Simulation summary

PBEsol predicts that the (110) surface of Mn-Fe-Ni compound Mn2FeNi (P4/mmm) (4.0 Å thick film) (remark: doubtful) has a spin polarization near the Fermi level of -25.11 %.
r2SCAN gives Na2BiSbO4 (C2) an average electron effective mass of 0.43 m0.
PBEsol+D3(BJ) predicts that B3 aluminium phosphide (110) (7.7 Å thick film) (remark: doubtful: it includes the strain energy of another functional's geometry) has a surface energy of 1.27 J m-2.
PBEsol predicts that dicobalt silicide (001) (Pnma) (10.5 Å thick film) has a net magnetic moment μ of 0.29 μ_B/atom.
revPBE predicts that β-silver(I) telluride has a theoretical bandgap of 0.00 eV. When it is measured, the band gap is 0.06 eV.
PBE gives the (110) surface of orthorhombic tridymite (SiO2) (C2221) (13.2 Å film) a mean nearest-neighbour distance of 1.593 Å, a film thickness t from the outermost nuclear positions of 12.03 Å and a minimum atomic pair distance r_min of 1.535 Å.
PBE predicts that Zr4C3N (Pm-3m) (remark: doubtful: it includes the strain energy of another functional's geometry) has a ΔE_mix vs. Fm-3m ZrN and Fm-3m ZrC of -39.80 meV per atom.
LDA (VWN) predicts that cobalt diiodide (P-3m1) has a net magnetic moment μ of 0.34 μ_B/atom.
revPBE gives the (0001) surface of 4H-Ag (P63/mmc) (4.7 Å film) a theoretical bandgap of 0.00 eV. In experiments on bulk Ag (Fm-3m), the band gap is 0 eV (a metal, no gap).
LDA predicts that the (001) surface of PbSeO3 (P21/m) (6.4 Å film) (remark: doubtful: it includes the strain energy of another functional's geometry) has a surface energy of 0.22 J m-2.
r2SCAN+D3(BJ)-ATM gives L12 Ag3In a theoretical bandgap of 0.00 eV.
RPBE gives the (110) surface of Ti-Co-Mn compound TiCo2Mn (Fm-3m) (8.0 Å thick film) (remark: doubtful) an electron work function of 4.33 eV.
r2SCAN gives the (11-20) surface of AgAlS2 (P3m1) (15.7 Å film) (remark: doubtful: it includes the strain energy of another functional's geometry) a surface energy of 0.39 J m-2.
optB88-vdW predicts that W5Mo2 (C2/m) has a theoretical bandgap of 0.00 eV.
HSE06 predicts that the (11-20) surface of calcium magnesium telluride CaMgTe2 (P3m1) (7.1 Å thick film) has a theoretical bandgap of 3.24 eV.
LDA predicts that α-potassium hydrogen fluoride (100) (14.0 Å thick film) has an electron affinity χ of 1.71 eV.
PBEsol gives ordered Mg0.5Zn0.5O (100) (Cmmm) (7.8 Å thick film) a surface energy of 2.94 J m-2.
PBE gives mercury substituting for gallium (site 2 of 2) in indium gallium aluminum antimonide InGa2Al3Sb6 (P3m1) (1/6 substitution) an a-axis length of 4.459 Å, a length of lattice vector c of 21.84 Å, an average distance from the impurity site to the 4 nearest atoms of 2.812 Å and a volume change per atom of 0.442 %.
SCAN gives a sheet of WMoO6 (Pm) (2 layers) (remark: doubtful) an electron affinity χ of 7.14 eV.
PBEsol predicts that nickel at a substitutional site in manganese metal (Fm-3m) (1/27 substitution) (remark: doubtful) has an electronic DOS in a window of about ±0.4 eV centered on the Fermi energy of 1.432 states/eV per atom.
PBEsol gives a neutral V vacancy in VTaNbC3 (P3m1) (24-atom cell, from the pure elements) an E_form of 4.84 eV.
r2SCAN predicts that C54 TiSi2 (Fddd) (under -3% of biaxial strain in the (010) plane) has an electronic DOS in a window of about ±0.4 eV centered on the Fermi energy of 0.315 states/eV per atom.
WC gives Ga6PN5 (P31m) a harmonic average of the effective mass of holes over crystal directions of 0.355 m0.
PBEsol gives YZnAsO (100) (P4/nmm) (7.9 Å thick film) an electron affinity χ of 2.75 eV.